Simulation summary

PdSn₄ (space group Ccce), +3% uniaxial strain along [100] / WC / calculated bandgap energy: 0.00 eV
PdAuAg2Sn6 (space group P2), +0.8% uniaxial strain along [100] / DFT (r2SCAN) / calculated bandgap energy: 0.00 eV
TaPt (space group Pmma) / r2SCAN+rVV10 / density of states N(E) averaged over approximately E_F ± 0.2 eV: 0.757 states/eV per atom / mean magnitude of the group velocity on the Fermi surface: 4.140 10⁵ m/s
C₂H₄N₂S₂ (space group P2₁/c) / rVV10 / mean atomic volume: 12.1 Å³ per atom
RePd₁₂ (space group Im3̄) / GFN1-xTB (tight binding) / longitudinal wave speed c_L in a polycrystal: 3.995 km s⁻¹ / shear sound speed (polycrystalline): 1.811 km s⁻¹ / elastic Debye temperature θ_D: 239.5 K
Sr₂C₃ (space group Pnnm) / DFT (r2SCAN) (remark: doubtful) / electron effective mass m*: 0.58 m₀
RhGe₂ (space group Fm3̄m) / DFT (PBEsol) / c44: 20.50 GPa / Hill-averaged Poisson ratio: 0.437 / longitudinal wave speed c_L in a polycrystal: 4.506 km s⁻¹ / shear sound speed (polycrystalline): 1.509 km s⁻¹ / elastic Debye temperature θ_D: 199.4 K
Ag2ZnSiSSe3 (space group Cm), +2.4% biaxial strain in the (001) plane / evGW0@r2SCAN / calculated bandgap energy: 1.82 eV
ordered Sn₀.₅Ge₀.₅Se₀.₅Te₀.₅ (space group R3̄m), R-3m order with 38% unlike pairs / SOGGA / density of states N(E) averaged over approximately E_F ± 0.4 eV: 0.102 states/eV per atom
GdSbO₄ (space group I4₁/a) / hybrid DFT (HSE06) (remark: doubtful) / hole effective mass (harmonic mean over directions): 1.290 m₀
CrAs₃Se₆S₂ (space group C2/m) / r2SCAN+rVV10 / average distance from the As site to its 6 nearest neighbors: 2.554 angstrom
orthorhombic antiperovskite Ba₃GeO, +2.4% shear strain between [001] and [100] / DFT (r2SCAN) / calculated bandgap energy: 0.48 eV; vs expt.: unstrained Ba3GeO (orthorhombic inverse perovskite, Pnma): band gap 0.58 eV (ceramic, 300 K, diffuse reflectance)
ordered GeSe₀.₂₅Te₀.₇₅ (space group Pm), at 2 GPa / evGW0@r2SCAN / calculated lowest direct bandgap: 0.402 eV
Pt₂NiAgAl₈ (space group P2/m) / DFT (PBEsol) / density of states N(E) averaged over approximately E_F ± 0.4 eV: 0.347 states/eV per atom
SrIr2In9 (space group P6/mmm) / DFT (r2SCAN) / a: 8.936 angstrom / c-axis lattice parameter: 4.254 angstrom / density: 8.498 g/cm³ / mean nearest-neighbour distance: 2.847 angstrom / d_min(Sr–first shell): 3.824 angstrom / distance from strontium to the furthest atom in its first coordination sphere: 4.468 angstrom
TaNbTe (space group P4mm) / N12-SX / calculated bandgap energy: 0.00 eV
MgHg₂Zn₃Te₆ (space group Pmm2), at 1 GPa / DFT (PBEsol) / electron effective mass m*: 0.06 m₀
AuSnSb (space group F-43m) / hybrid DFT (HSE06) / mean magnitude of the group velocity on the Fermi surface: 7.267 10⁵ m/s
Ti5Ni3Pd3Al (space group Imm2), at 3 GPa / MS-PBEl / calculated bandgap energy: 0.00 eV
TaAg (space group P4/nmm) / DFT (PBEsol) / density of states N(E) averaged over approximately E_F ± 0.2 eV: 0.813 states/eV per atom / mean magnitude of the group velocity on the Fermi surface: 4.073 10⁵ m/s
HfV₂SnS₈ (space group P2/m), spins ferromagnetic / r2SCAN+D3(BJ) / E_f: -1.09 eV per atom
Mg2Co2Si3 (space group C2/m) / PET-OMat-S (machine-learned potential) / Hill-averaged shear modulus G_H: 69.74 GPa / E_VRH: 172.0 GPa / Hill-averaged Poisson ratio: 0.233 / longitudinal wave speed c_L in a polycrystal: 6.866 km s⁻¹ / shear sound speed (polycrystalline): 4.050 km s⁻¹ / elastic Debye temperature θ_D: 554.5 K
Sr₂AlNbO₆ (space group P4/mmm), +2% uniaxial strain along [001], other dimensions held / HSE12 / calculated bandgap energy: 2.34 eV
CaMn2P2 (space group I4/mmm), -1% biaxial strain in the (001) plane / DFT (r2SCAN) / net magnetization: 0.62 μB/atom
C₁₄H₁₈Au₂Cl₄N₂ (space group C2/m) / HSE06+D3 / d_min(Cl–first shell): 2.284 angstrom / distance from chlorine to the furthest atom in its first coordination sphere: 2.687 angstrom
AlBiS (space group Cmc21), -2% biaxial strain in the (001) plane / vdW-DF / mean atomic volume: 28.7 Å³ per atom
ZrCdAl₂ (space group P4/mmm), on the lattice of ZrGaAl2 / DFT (r2SCAN) / density of states N(E) averaged over approximately E_F ± 0.2 eV: 0.234 states/eV per atom / mean magnitude of the group velocity on the Fermi surface: 8.634 10⁵ m/s / Hill-averaged shear modulus G_H: 89.60 GPa / E_VRH: 222.8 GPa / c11: 259.7 GPa / c12: 119.4 GPa
Pt₃Au₇ (space group Amm2) / PET-OMat-S (machine-learned potential) / bulk modulus: 161 GPa
Y₂MnPt₃Si₄ (space group P4̄m2) / hybrid DFT (HSE06) / c33: 239.8 GPa / c44: 73.13 GPa / Hill-averaged Poisson ratio: 0.315 / longitudinal wave speed c_L in a polycrystal: 5.267 km s⁻¹ / shear sound speed (polycrystalline): 2.737 km s⁻¹ / elastic Debye temperature θ_D: 357.8 K
Sc₃AsOS₂ (space group C2/m) / DFT (r2SCAN) / calculated bandgap energy: 0.26 eV
NaZr2Cl6 (space group P-31m) / DFT (PBEsol) (remark: without LO-TO splitting) / maximum zone-center phonon frequency (no LO-TO splitting): 321 1/cm
Co4Pd5In (space group P4/mmm) / DFT (PBEsol) / calculated bandgap energy: 0.00 eV